| crystal | symmetry | case | theory | remark | result | experiment |
|---|---|---|---|---|---|---|
| Fe2PtPd | No. 47 | - | LDA | - | near-Fermi-level density of states (DOS, window half-width ≈ 0.2 eV) 0.659 states/eV per atom; mean Fermi velocity ⟨vF⟩ 4.346 10⁵ m/s; electron spin polarization in an energy window around EF -47.17 %; maximum site-projected spin moment 2.883 μB | - |
| calcite-type GaBO3 | R-3c | Cd substituting for B, 1 in 8 | PBE | - | energy of substitution 8.11 eV | - |
| Cu2Sb-type MnAlGe (100) surface | No. 129 | 9.6 Å thick | LDA | - | magnetization M 0.70 μB/atom | - |
| B1 AlAs (110) surface | - | 13.0 Å thick | PBEsol | - | avg. NN distance rNN 2.569 Å; height difference between the highest and lowest nuclei in the film 11.37 Å; shortest interatomic distance d_min 2.500 Å | - |
| Al3InO6 | R3 | - | LDA | - | polycrystalline longitudinal elastic wave velocity vl 8.669 km s⁻¹; polycrystalline transverse sound velocity 4.864 km s⁻¹; Debye temperature derived from elastic moduli 767.5 K | - |
| Fe2AsCl | - | Te at the Cl position in a sheet, 25% Te substitution | PBE | doubtful | vacuum work function 5.01 eV | - |
| NiAl | P213 | (001) surface, 11.6 Å film | PBEsol | - | vacuum work function 4.25 eV | NiAl (CsCl structure (B2), Pm-3m): work function 4.81 eV ((110) face, photoemission low-energy cutoff) |
| Co2AlSi2 | No. 164 | Ga at the Al position, substituted fraction x = 1/6 | PET-OMat-S (machine-learned potential) | - | energy of substitution 0.61 eV | - |